First-principles data

PBEsol run on MnPtNi₂ [R3̄m] (remark: not the ground state) finished: calculated band gap = 0.00 eV
PBEsol run on Sr₂SnTiO₆ [I4/m] finished: calculated smallest direct gap = 3.057 eV
r2SCAN0 run on MgCoO₂ [Pmc2₁], -2.25% equibiaxial strain in (001) finished: calculated band gap = 4.07 eV
r2SCAN run on MoSTe, two-dimensional crystal, +1% in-plane biaxial strain (remark: doubtful) finished: ionization potential = 4.49 eV
PBE run on HfZrTi₂Si₈ [Cm], +1.6% equibiaxial strain in (001) finished: volume = 15.8 Å³ per atom
PBEsol run on TaVC₂ [P4/mmm] finished: density = 10.60 g/cm³, mean distance to the nearest neighbour = 2.150 Å, lattice constant a = 3.053 Å, lattice constant c = 4.301 Å, mean distance from the V site to its 6 nearest neighbours = 2.156 Å
LDA run on GeSi3O8 [Cmmm], +1.6% biaxial strain in the (001) plane finished: calculated smallest direct gap = 3.601 eV
PET-OMat-S (machine-learned potential) run on MnGa₂Al [Fm3̄m] (remark: not the ground state) finished: energy of formation = 0.18 eV per atom
PBEsol run on SnSi₃O₈ [Immm], -2% equibiaxial strain in (001) finished: hole mass (harmonic mean over directions) = 1.387 m_e
r2SCAN run on YInAl2N4 [Cm], on the lattice of YInGa2N4 (remark: doubtful) finished: hole mass (harmonic mean over directions) = 0.599 m_e
MACE-MPA-0 (machine-learned potential) run on LuYAl₂O₆ [R32] (remark: without LO-TO splitting) finished: top optical phonon = 754 cm⁻¹
r2SCAN run on CsTiV₂O₇ [P2/c] finished: net moment = 0.09 μB per atom
LAK run on TaNb₂ZrN₄ [R3m] finished: density of states within about 0.2 eV of the Fermi level = 0.409 states/eV per atom
r2SCAN run on bcc Co (remark: doubtful: the cell is unstable against strain in DFT) finished: shear modulus (Hill average) = 100.3 GPa, Young's modulus (Hill average) = 258.5 GPa, elastic constant C11 = 275.0 GPa, elastic constant C12 = 167.3 GPa, elastic constant C44 = 152.1 GPa, Poisson's ratio (Hill average) = 0.288 [measured: Co (P63/mmc): shear modulus = 77.47 GPa (averaged experimental value referred to 0 K); Co (hcp, P63/mmc): Young's modulus = 206 GPa; Co (α (hcp), P63/mmc): Poisson's ratio = 0.307 (298 K)]
rSCAN run on In2TeS [R-3m] finished: density of states within about 0.2 eV of the Fermi level = 0.506 states/eV per atom, mean Fermi velocity = 6.893 10⁵ m/s
GFN1-xTB (tight binding) run on Ga4SbAs2P [P-42m], +1% biaxial strain in the (001) plane finished: volume = 25.1 Å³ per atom
PBE run on La₂IrSn₄ [Amm2], +3% equibiaxial strain in (010) finished: volume = 28.2 Å³ per atom
PBE run on ErTiCo₁₁ [Imm2] finished: volume = 12.4 Å³ per atom
PBEsol run on TiTaW₂Mo₄ [R3̄m], +1% (0001) biaxial strain, out-of-plane dimension fixed finished: density of states within about 0.2 eV of the Fermi level = 0.626 states/eV per atom, energy relative to the unstrained cell = 5.258 meV/atom, mean in-plane stress, positive in tension = 5.559 GPa
PBEsol run on Li₄BaN₂ [I4₁/amd], +0.5% equibiaxial strain in (110) finished: strain normal to the (110) plane = -0.494 %
MACE-MPA-0 (machine-learned potential) run on CuFePt2F12 [P-1], -1.5% uniaxial strain along [100] finished: volume = 13.7 Å³ per atom
PBEsol run on InFeO₃ [P6₃/mmc], -3% equibiaxial strain in (0001) finished: lattice constant a = 3.207 Å, lattice constant c = 12.13 Å, density = 6.722 g/cm³, mean distance to the nearest neighbour = 1.942 Å, shortest distance from O to its first shell of neighbours = 1.852 Å, longest distance from O to its first shell of neighbours = 1.926 Å [measured: unstrained InFeO3 (P63/mmc): a = 3.327, c = 12.175 Å (296 K, diffraction)]
RPBE run on MgSiNSb [P3m1], +1% uniaxial deformation along [0001] finished: lowest optical phonon at the zone centre (negative if imaginary) = 116.5 cm⁻¹
PBEsol run on Cu3Au-type Pt₃Sn finished: density of states within about 0.2 eV of the Fermi level = 0.293 states/eV per atom, mean Fermi velocity = 3.114 10⁵ m/s